At the PBE level, Al2 Ga1 In3 N6 in Cm, #8 shows a calculated electronic band gap of 1.01 eV. According to TPSS, CdZnO2 in Cm has a calculated electronic band gap of 0.21 eV. According to GW (G0W0@PBE), Co1 Si1 V1 in F4̄3m, #216 has a calculated electronic band gap of 0.88 eV. At the PBE level, the (110) surface of SnGe in F-43m (6.5 Å film, hydrogen-capped) shows a calculated electronic band gap of 0.84 eV. According to r2SCAN, the (110) surface of B2 PdCu in Pm-3m (12.8 Å film) has a calculated electronic band gap of 0.00 eV. In experiments on bulk PdCu (Pm-3m), the band gap is 0 eV (metallic, no gap). At the LDA (VWN) level, a sheet of Bi2Te3 in R-3m (1 layer) shows a calculated electronic band gap of 0.98 eV. Experimentally, Bi2Te3 (R-3m) has a band gap of 0.1 eV (film, 2 layers, Scanning tunnelling spectroscopy). According to PBEsol, delafossite CuRhO₂ has a calculated electronic band gap of 0.64 eV. In the lab, it shows a band gap of 1.9 eV (3-layer polytype, powder, absorption edge in diffuse reflectance). According to HSE06@PBE, ordered Ga₁.₅Al₀.₅O₃ in Cm, #8 has a calculated electronic band gap of 4.50 eV. As measured, Ga1.5Al0.5O3 (alloy, monoclinic beta, C2/m) has a band gap of 5.15 eV (film, XPS energy loss onset). According to PBE0@PBE, Ba2 O9 Sn1 Sr1 Zr2 in P3m1, #156 has a calculated electronic band gap of 6.51 eV. According to rev-vdW-DF2, Cr1 Te4 Ti1 in C2/m, #12 has a calculated electronic band gap of 0.00 eV. At the HSE06@PBE level, As2 Be2 Mg1(112̄0) surface in P3̄m1, #164 (11.3 Å film) shows a calculated electronic band gap of 1.38 eV. According to HSE06@PBE, a 2D sheet of Bi1 Sb1 Se1 Te2 in C2/m, #12 (1 layer) has a calculated electronic band gap of 1.17 eV. According to LDA, the (11-20) surface of Ni2SeS in P-6m2 (5.4 Å film) has a calculated electronic band gap of 0.00 eV. At the HSE06 level, Br2 Cl3 Cs3 I1 Rb3(100) surface in Cmm2, #35 (8.7 Å film) shows a calculated electronic band gap of 4.67 eV. According to HSE06@PBE, Janus SnSSe has a calculated electronic band gap of 1.46 eV. Experiment gives SnSSe (alloy, P-3m1) a band gap of 1.59 eV (nanostructure, diffuse reflectance). According to rev-vdW-DF2, a 2D sheet of ordered InSe₀.₅S₀.₅ in R3m, #160 (1 layer) has a calculated electronic band gap of 1.62 eV. According to GW (G0W0@PBEsol), sodium hydride (NaH) in Fm3̄m, #225 has a calculated electronic band gap of 6.02 eV. At the SCC-DFTB (tight binding) level, hcp silver(0001) surface (12.0 Å film) shows a calculated electronic band gap of 0.00 eV. Experimentally, bulk Ag (Fm-3m) has a band gap of 0 eV (a metal, no gap). According to LDA, Cr1 Mo5 Si2 in P4̄m2, #115 has a calculated electronic band gap of 0.00 eV. According to PBE, Sb4SeTe5 in Cm has a calculated electronic band gap of 0.27 eV. At the PBE+rVV10L level, the (010) surface of TiSi in Cmmm (10.3 Å film) shows a calculated electronic band gap of 0.00 eV. Experimentally, bulk TiSi (Pnma) has a band gap of 0 eV (metallic, no gap). According to PBE+D3(BJ), Hf2SeS3 in Cm has a calculated electronic band gap of 0.67 eV. At the r2SCANh level, the (100) surface of HfSi4C5 in I-4 (7.1 Å film) (remark: doubtful: the step to a band edge, which was taken from another method's bands, may not hold here) shows a calculated electronic band gap of 0.46 eV. According to PBE, Ag1 Au2 Li1 in F222, #22 has a calculated electronic band gap of 0.00 eV.